Task: estimate the r2SCAN+SOC result for TiCuAg (space group I4mm).
Answer: calculated band gap 0.00 eV

Task: estimate the rVV10 result for InGa7Se6S2 (space group P3m1) (+1% uniaxial strain parallel to [11-20]) (remark: without LO-TO splitting).
Answer: highest zone-center phonon frequency 301 cm⁻¹

Task: estimate the DFT (PBEsol) result for GaSbS2 (space group P2/c).
Answer: volume 21.4 Å³ per atom

Q: What does HSEsol give for CsAcF4 (space group P4/mmm) (+3% uniaxial strain parallel to [001])?
A: The calculated band gap is 7.80 eV.

Task: estimate the WC result for Rb2NaTiOF5 (space group I4mm) (remark: doubtful: it includes the strain energy of another functional's geometry).
Answer: formation energy -3.04 eV per atom

Q: What does rVV10 give for Sn2TiS3Se3 (space group P3m1) (under 1 GPa)?
A: The lowest optical phonon at the zone centre (negative if imaginary) is 23.39 cm⁻¹.

Task: estimate the HSE06 hybrid DFT result for BaTiV2O8 (space group P-3m1).
Answer: calculated band gap 3.80 eV

Task: estimate the r2SCAN meta-GGA result for CaLaPt4 (space group C2/m).
Answer: lattice constant a 8.772 Å, lattice constant b 8.039 Å, lattice constant c 4.372 Å, density 11.91 g/cm³, mean distance to the nearest neighbour 2.757 Å and mean distance from Ca to its 12 nearest neighbours 3.226 Å

Task: estimate the revTPSS result for CaTiAu2Ge (space group I-4m2).
Answer: volume 19.8 Å³ per atom

Task: estimate the vdW-DF-cx result for Ti2Au (space group I4/mmm).
Answer: density of states within about 0.2 eV of the Fermi level 0.450 states/eV per atom, mean Fermi velocity 4.076 10⁵ m/s, Drude plasma energy (mean over directions) 3.714 eV, Drude plasma energy (in the basal plane) 3.690 eV, Drude plasma energy (along c) 3.763 eV and resistivity times mean free path, ρλ (mean over directions) 17.60 10⁻¹⁶ Ω m²

Task: estimate the r2SCAN meta-GGA result for CaPtAl2 (space group R3m).
Answer: resistivity at 300 K 14.3 μΩ cm

As measured, unstrained TiSi2 (Fddd) has a band gap of 0 eV (a metal, no gap).
Task: estimate the HSE06 hybrid DFT result for C54-TiSi2 ((001) plane strained biaxially by -3.6%, remaining dimensions unchanged).
Answer: calculated band gap 0.00 eV

Task: estimate the PET-OMat-S (machine-learned potential) result for Mg2Cd3SeS4 (space group Cm).
Answer: transverse speed of sound in a polycrystal 2.132 km/s and elastic Debye temperature 242.0 K

Q: What does PET-OMat-S (machine-learned potential) give for ordered ZnS0.4Se0.6 (space group I-4m2)?
A: The mean lattice thermal conductivity at 300 K is 12.71 W/(m K), the lattice thermal conductivity across the c axis at 300 K is 14.18 W/(m K) and the mean lattice thermal conductivity at 300 K with a single isotope of each element is 13.19 W/(m K).

Q: What does PET-OMat-S (machine-learned potential) give for LiCdSBr (space group P3m1)?
A: The volume is 26.2 Å³ per atom.

Task: estimate the PBEsol+DMFT result for YMn2Ga2C (space group P4/mmm) (-1% uniaxial strain parallel to [100]).
Answer: calculated band gap 0.00 eV

Q: What does DFT-LDA give for Zr3N2 (space group R-3m) (under 3 GPa)?
A: The calculated band gap is 0.00 eV.

Task: estimate the r2SCAN+D3(BJ) result for LaSb2O4Br (space group P4/mmm).
Answer: hole mass (harmonic mean over directions) 0.753 m_e

Task: estimate the TPSS result for ZrMo2SiC4 (space group P3m1) (+0.5% biaxial strain parallel to (10-10)).
Answer: density of states within about 0.2 eV of the Fermi level 0.336 states/eV per atom

Task: estimate the optB88-vdW result for anti-K2NiF4-type Ca4Bi2O.
Answer: volume 27.0 Å³ per atom

Q: What does DFT-LDA give for MgCd2ZnSe4 (space group R3m)?
A: The calculated band gap is 0.75 eV.

Task: estimate the r2SCAN+D3(BJ) result for K2CsSbO4 (space group I-4).
Answer: lowest optical phonon at the zone centre (negative if imaginary) 16.06 cm⁻¹, mean electronic relative permittivity 2.646, long-wavelength refractive index (mean over directions) 1.627 and birefringence (extraordinary less ordinary index) -0.020

Q: What does DFT (PBEsol) give for ScRh3B2 (space group P6/mmm) (with the lattice vectors of YRh3B2)?
A: The calculated band gap is 0.00 eV.

Task: estimate the r2SCAN meta-GGA result for WCrSi2C4 (space group P3m1) (with the lattice vectors of WMoSi2C4).
Answer: mean distance to the nearest neighbour 1.935 Å and mean distance from the Cr site to its 4 nearest neighbours 1.988 Å